Computed values

perovskite-type rubidium niobate (#38) / DFT (PBE) / volume: 14.5 Å³/atom; vs lab value: volume = 13.63 Å³/atom (300 K, diffraction)
InGaPSb (R3m) / DFT (PBEsol) / formation energy: -0.18 eV/atom
PdPtSi2 (Pmn21) / MACE-MPA-0 (machine-learned potential) / volume: 15.0 Å³/atom
cubic elpasolite Cs₂KYF₆ / DFT-LDA (remark: without LO-TO splitting) / highest zone-center phonon frequency: 516 cm-1
Al2 O6 Sr1 Zr1 (#123) / PW91 / computed smallest direct gap: 2.290 eV
hafnium dodecaboride (#225) / RPBE / volume: 7.8 Å³/atom
Li7 Mg1 (#187) / DFT (r2SCAN) / volume: 20.7 Å³/atom
Be1 F6 Pd1 (#148) / GW (G₀W₀@PBE) / computed band gap: 3.69 eV